{"formula": "SnGeSi", "sg": "Imm2", "case": "+1% uniaxial strain along [100]", "xc": "LAK", "volume per atom [Å³ per atom]": 27.0}
{"formula": "Co₆VTa", "sg": "P-6m2", "xc": "r²SCAN", "DOS near E_F (about ±0.2 eV) [states/eV per atom]": 0.803}
{"formula": "MoWS₄", "case": "freestanding sheet, uniaxial Δa/a_0 = +1.5%, with a the shortest lattice vector", "xc": "SCAN", "ionization potential (IP) [eV]": 6.06}
{"formula": "epsilon-bismuth trioxide", "sg": "Pccn", "case": "under biaxial strain of -0.5% in the (100) plane", "xc": "GGA-PBEsol", "calculated minimum direct band gap [eV]": 2.220, "measured": "unstrained Bi2O3 (β, tetragonal, P-421c): band gap 2.58 eV"}
{"formula": "ZrHf₃Se₈", "sg": "C2/m", "xc": "HSE", "calculated minimum direct band gap [eV]": 1.288}
{"formula": "zinc silicon nitride", "sg": "P3m1", "xc": "GGA-PBEsol", "B_0 [GPa]": 184}
{"formula": "Al₂YLaO₆", "sg": "R32", "case": "under biaxial strain of -1% in the (0001) plane", "xc": "GGA-PBE", "calculated minimum direct band gap [eV]": 4.631}
{"formula": "GeSnSTe", "sg": "P4/mmm", "case": "under an applied pressure of 8 GPa", "xc": "GGA-PBE", "volume per atom [Å³ per atom]": 23.7}
{"formula": "HfAl₂BaO₆", "sg": "R32", "xc": "SevenNet-0+D3(BJ) (machine-learned potential)", "enthalpy of formation [eV atom⁻¹]": -3.01}
{"formula": "willemite-II silicon nitride", "case": "under biaxial strain of -1.5% in the (111) plane", "xc": "GGA-PBE", "volume per atom [Å³ per atom]": 9.5, "measured": "unstrained Si3N4 (P63/m): volume 10.40 Å³/atom (295 K, diffraction)"}
{"formula": "SnSi3C4", "sg": "P-43m", "case": "-0.8% uniaxial strain along [111]", "xc": "r²SCAN", "static dielectric constant": 10.9}
{"formula": "SnVSe₄", "sg": "P2/m", "xc": "LDA", "DOS near E_F (about ±0.4 eV) [states/eV per atom]": 0.631, "maximum spin magnetic moment on a single atom [μ_B]": 0.847}
{"formula": "HfSiC₂", "sg": "R3m", "case": "under biaxial strain of -1.5% in the (0001) plane", "xc": "GGA-PBEsol", "volume per atom [Å³ per atom]": 12.7}
{"formula": "Si₃C", "sg": "P-4m2", "xc": "GFN1-xTB (tight binding)", "DOS near E_F (about ±0.2 eV) [states/eV per atom]": 0.152, "mean Fermi velocity ⟨v_F⟩ [10⁵ m/s]": 2.570}
{"formula": "Ge₂SSe", "case": "freestanding sheet", "xc": "AM05", "electron affinity χ [eV]": 3.36}
{"formula": "CdAu₆Li", "sg": "P4/mmm", "xc": "GGA-PBE", "DOS near E_F (about ±0.2 eV) [states/eV per atom]": 0.308}
{"formula": "chromium(II) selenide", "sg": "F-43m", "xc": "LDA", "DOS near E_F (about ±0.2 eV) [states/eV per atom]": 0.702, "mean Fermi velocity ⟨v_F⟩ [10⁵ m/s]": 4.143, "spin polarisation of the electronic states near the Fermi level [%]": 100, "maximum spin magnetic moment on a single atom [μ_B]": 4.128, "measured": "CrSe (phase not stated): ordered moment 2.9 μB (for Cr, in the basal plane, only the component perpendicular to c; non-collinear umbrella structure, total moment is larger, neutron diffraction)"}
{"formula": "HgGeSe2", "sg": "Pmn21", "case": "+2.4% biaxial strain in the (001) plane", "xc": "GGA-PBEsol", "electron band mass [mₑ]": 0.24}
{"formula": "BaCaTi2O6", "sg": "P4/mmm", "case": "+1% uniaxial strain along [110]", "xc": "rigid-ion Morse (force field)", "volume per atom [Å³ per atom]": 12.2}
{"formula": "Al5P4As", "sg": "Cm", "xc": "GFN1-xTB (tight binding)", "Debye temperature from elastic constants [K]": 448.6}
{"formula": "zincblende aluminium phosphide", "xc": "PBE+D3(BJ)", "calculated minimum direct band gap [eV]": 3.316, "measured": "smallest direct gap 3.62 eV"}
{"formula": "PtCoFe₂", "sg": "Cmmm", "case": "lattice parameters set to Fe₂CoNi values", "xc": "GGA-PBE", "DOS near E_F (about ±0.2 eV) [states/eV per atom]": 0.962, "mean Fermi velocity ⟨v_F⟩ [10⁵ m/s]": 2.984, "spin polarisation of the electronic states near the Fermi level [%]": -23.40, "maximum spin magnetic moment on a single atom [μ_B]": 2.467}
{"formula": "Re2S3Se", "sg": "P3m1", "xc": "GGA-PBE", "DOS near E_F (about ±0.2 eV) [states/eV per atom]": 0.775, "spin polarisation of the electronic states near the Fermi level [%]": 16.97, "maximum spin magnetic moment on a single atom [μ_B]": 0.325}
{"formula": "SnZr₂HfO₈", "sg": "P-4m2", "xc": "GW (G0W0@PBE)", "calculated minimum direct band gap [eV]": 3.632}
{"formula": "α-tungsten disilicide", "xc": "LAK", "DOS near E_F (about ±0.2 eV) [states/eV per atom]": 0.065}
{"formula": "Nb5Cr4Ni4Ge", "sg": "I4/mcm", "xc": "GGA-PBE", "volume per atom [Å³ per atom]": 14.0}
{"formula": "BaCaMg4P4", "sg": "P2/m", "case": "on the lattice of BaCaMg4As4", "xc": "GGA-PBEsol", "calculated minimum direct band gap [eV]": 1.232}
{"formula": "B-type lanthanum(III) oxide", "xc": "GGA-PBE", "crystal density [g/cm3]": 6.399, "mean NN distance [Å]": 2.402, "lattice constant a [Å]": 14.70, "b-axis lattice constant [Å]": 3.814, "c [Å]": 9.207, "β (conventional cell) [°]": 100.6, "measured": "La2O3 (hexagonal, P-3m1): density 6.51 g/cm³ (X-ray)"}
{"formula": "CoNi4Si10", "sg": "I4/m", "case": "-2% biaxial strain in the (001) plane", "xc": "GFN1-xTB (tight binding)", "volume per atom [Å³ per atom]": 14.9}
{"formula": "Ge₇C", "sg": "P3m1", "xc": "GFN1-xTB (tight binding)", "DOS near E_F (about ±0.2 eV) [states/eV per atom]": 0.130, "stiffness matrix element C11 [GPa]": 110.9, "stiffness matrix element C12 [GPa]": 99.49, "stiffness matrix element C13 [GPa]": 57.92, "stiffness matrix element C33 [GPa]": 159.1, "stiffness matrix element C44 [GPa]": 24.56}
{"formula": "GeSb₂Se₂Te₂", "sg": "R-3m", "case": "under biaxial strain of +1.5% in the (0001) plane", "xc": "r²SCAN", "DOS near E_F (about ±0.2 eV) [states/eV per atom]": 0.113, "E_strain [meV atom⁻¹]": 2.997, "mean biaxial stress (tension positive) [GPa]": 1.187}
{"formula": "Ba₂NI", "sg": "R-3m", "xc": "GGA-PBE", "calculated minimum direct band gap [eV]": 1.147}